Computed values

zinc blende boron phosphide (#216), biaxially strained by +1.5% in the (001) plane by r2SCAN+D3(BJ)-ATM -> cell volume per atom 11.8 Å3/atom; vs lab value: unstrained BP (F-43m): volume 11.77 Å³/atom (diffraction)
InGaPI (#99) by LDA -> cell volume per atom 25.7 Å3/atom
ordered Cd0.5Hg0.5S0.5Te0.5 (#156) by PBEsol -> cell volume per atom 29.4 Å3/atom
ordered SnS0.5Se1.5 (#164), P-3m1-type order, 12% pairs of dissimilar atoms by PBE+D3(BJ) -> cell volume per atom 24.7 Å3/atom
ordered InP0.25As0.25Sb0.5 (#42) by LDA -> cell volume per atom 29.8 Å3/atom
ordered AlP0.5Sb0.5 (#160) by PET-OMat-S (machine-learned potential) -> cell volume per atom 25.3 Å3/atom
w-boron nitride (#186), at 8 GPa by PET-MAD-S 1.6 (machine-learned potential) -> cell volume per atom 5.8 Å3/atom; vs lab value: BN (F-43m) at ambient pressure: volume 5.91 Å³/atom (diffraction)
Nb3Mo3Co7 (#160), uniaxially strained by +2% along [0001] by PBE -> cell volume per atom 13.3 Å3/atom
Ti3Sb (#223), uniaxially strained by -1% along [110] by PBE -> cell volume per atom 17.8 Å3/atom; vs lab value: unstrained Ti3Sb (Pm-3n): volume 17.76 Å³/atom (diffraction)
Ga2AlAs3 (#44), biaxially strained by +2% in the (001) plane by PET-OMAD-S+D3(BJ) (machine-learned potential) -> cell volume per atom 22.5 Å3/atom
zirconium diselenide (ZrSe2) (#14) by PBEsol -> cell volume per atom 22.7 Å3/atom
TiMo2 (#139) by EAM (force field) -> cell volume per atom 16.1 Å3/atom
PtPdGeSi (#26), uniaxially strained by -0.8% along [001] by r²SCAN -> cell volume per atom 15.6 Å3/atom
RuIn3 (#136), uniaxially strained by -3% along [001] by PET-OMAD-S (machine-learned potential) -> cell volume per atom 21.8 Å3/atom
Sn3S5Se (#156), biaxially strained by -2.25% in the (0001) plane by LDA -> cell volume per atom 21.5 Å3/atom
Hf5Co4Ni (#123), biaxially strained by +3% in the (001) plane by PET-OMat-S (machine-learned potential) -> cell volume per atom 16.2 Å3/atom
Ta4NiAl11 (C222), +2% biaxial strain in the (001) plane by EAM (force field) (remark: doubtful: it relaxed to a cell whose proportions differ from the given one's by over 8%) -> cell volume per atom 17.9 Å3/atom
hP12-tungsten diboride (#194), biaxially strained by -1.6% in the (10-10) plane by PBE -> cell volume per atom 9.0 Å3/atom; vs lab value: unstrained WB2 (P63/mmc): volume 8.91 Å³/atom (diffraction)
Mn2Pd3Si2 (Pbam) by PBE -> cell volume per atom 14.8 Å3/atom
GeSi3C3Sn (#8), biaxially strained by -0.5% in the (100) plane by PBE -> cell volume per atom 14.0 Å3/atom
Li2HfMoO6 (#148) by LDA -> cell volume per atom 10.3 Å3/atom
HfTi5N6 (#12), biaxially strained by +0.8% in the (010) plane by GFN1-xTB (tight binding) -> cell volume per atom 9.4 Å3/atom
Zr3SiC4 (#215) by PBE -> cell volume per atom 15.0 Å3/atom
ordered Ge0.5Si0.5O2 (#164), at 4 GPa by PBE -> cell volume per atom 18.6 Å3/atom
ordered Sc0.5In0.5N (#123), uniaxially strained by -1% along [110] by PBEsol -> cell volume per atom 11.9 Å3/atom
w-boron arsenide by revPBE+D3(BJ) -> cell volume per atom 13.2 Å3/atom; vs lab value: BAs (F-43m): volume 13.63 Å³/atom (diffraction)
PrMnCu10 (#65) by PBE -> cell volume per atom 14.2 Å3/atom
AgCuRu2 (#47) by PBEsol -> cell volume per atom 13.9 Å3/atom
Nb3CN2 (R32) by LDA -> cell volume per atom 10.7 Å3/atom
CsAu2Cl3 (#63) by PET-MAD-S 1.6 (machine-learned potential) -> cell volume per atom 29.8 Å3/atom
MoCoSiGe (#25) by PET-OMat-S (machine-learned potential) -> cell volume per atom 13.3 Å3/atom
Heusler Ni2MnSn (Fm-3m) by r²SCAN -> cell volume per atom 13.6 Å3/atom; vs lab value: volume 13.85 Å³/atom (diffraction)